First-principles data

rVV10 run on trigonal MoCr2S2Se4 (P3m1) finished: average volume per atom = 19.7 Å³ per atom
DFT-PBEsol run on monoclinic K2TeBr4I2 (C2/m) finished: average volume per atom = 36.1 Å³ per atom
rVV10 run on orthorhombic ordered GaTe0.5Se0.5 (Pnma) finished: average volume per atom = 29.2 Å³ per atom
MACE-MPA-0 (machine-learned potential) run on orthorhombic AlAgCu4Co2 (Pmm2) finished: average volume per atom = 12.6 Å³ per atom
PET-OMAD-S (machine-learned potential) run on monoclinic AlZnAuTi (P2/m) finished: average volume per atom = 15.3 Å³ per atom
r2SCAN+D4 run on Sb2SSe2 (R-3m) finished: average volume per atom = 26.2 Å³ per atom
DFT-r2SCAN run on hexagonal VGe2 (vanadium digermanide) (P6_222) finished: average volume per atom = 14.4 Å³ per atom
PET-OMat-S (machine-learned potential) run on tetragonal Zn5ScMg4 (P4/mmm) finished: average volume per atom = 18.1 Å³ per atom
DFT-PBEsol run on orthorhombic Ga2Ru3Fe (Amm2) (remark: doubtful: it relaxed to a cell whose proportions differ from the given one's by over 8%) finished: average volume per atom = 13.1 Å³ per atom
DFT-PBEsol run on orthorhombic Cs2GeF2Br3Cl (Fmm2) finished: average volume per atom = 30.5 Å³ per atom
DFT-r2SCAN run on orthorhombic Pd2CuBaO4 (Ama2) finished: average volume per atom = 13.1 Å³ per atom
rigid-ion Morse (force field) run on monoclinic ordered Ge0.5Sn0.5O2 (P2_1/c) finished: average volume per atom = 10.6 Å³ per atom
DFT-PBEsol run on cubic ZrHfSr2O6 (Fm-3m) finished: average volume per atom = 13.9 Å³ per atom
PET-OMat-S+D3(BJ) (machine-learned potential) run on 2H-tungsten diselenide finished: average volume per atom = 20.0 Å³ per atom; vs lab value: volume 20.26 Å³/atom (diffraction)
DFT-PBEsol run on orthorhombic TiAgScSe4 (Imma) finished: average volume per atom = 23.0 Å³ per atom
SevenNet-l3i5 (machine-learned potential) run on monoclinic ZrGeO4 (zirconium germanate) (P2_1/c) finished: average volume per atom = 11.4 Å³ per atom; vs lab value: ZrGeO4 (I41/a): volume 10.41 Å³/atom (diffraction)
SevenNet-l3i5 (machine-learned potential) run on rhombohedral TaSc6O12 (R-3) finished: average volume per atom = 11.7 Å³ per atom
BEEF-vdW run on monoclinic Ni2Nb3TaSi4 (Cm) finished: average volume per atom = 14.3 Å³ per atom
SevenNet-0 (machine-learned potential) run on rhombohedral ScAsO3 (R3m) finished: average volume per atom = 14.9 Å³ per atom
DFT-HSE06 run on rhombohedral Bi2LiK2Cs3 (R-3m) finished: average volume per atom = 44.6 Å³ per atom
PET-OMat-S (machine-learned potential) run on tetragonal Co4LaCaGe4 (P4/mmm) finished: average volume per atom = 16.9 Å³ per atom
DFT-r2SCAN run on Zr2AlC (Cmcm) finished: average volume per atom = 17.4 Å³ per atom
DFT-r2SCAN run on tetragonal AlGaBaTe4 (P4/nbm) finished: average volume per atom = 35.8 Å³ per atom
DFT-r2SCAN run on hexagonal holmium oxide (remark: not the ground state) finished: average volume per atom = 13.4 Å³ per atom; vs lab value: Ho2O3 (Ia-3): volume 14.80 Å³/atom (diffraction)
DFT-PBEsol run on orthorhombic Au3LaSr (Cmcm) finished: average volume per atom = 25.8 Å³ per atom
rVV10 run on monoclinic ReWS2Te2 (Cm) finished: average volume per atom = 22.5 Å³ per atom
MACE-MPA-0 (machine-learned potential) run on orthorhombic SrO3 (Aea2) finished: average volume per atom = 14.8 Å³ per atom
DFT-PBEsol run on monoclinic HgCd3S3Se (Cm) finished: average volume per atom = 25.7 Å³ per atom
r2SCAN+D3(BJ) run on WMo2S3Te3 (Cm) finished: average volume per atom = 21.3 Å³ per atom
PET-OMat-S (machine-learned potential) run on tetragonal SnLaMg (I4/mmm) finished: average volume per atom = 29.0 Å³ per atom
DFT-r2SCAN run on rhombohedral GaY2Te (R-3m) finished: average volume per atom = 27.6 Å³ per atom
DFT-r2SCAN run on rhombohedral AgAlSe2 (silver aluminum selenide) (R-3m) finished: average volume per atom = 23.1 Å³ per atom; vs lab value: AgAlSe2 (I-42d): volume 23.83 Å³/atom (diffraction)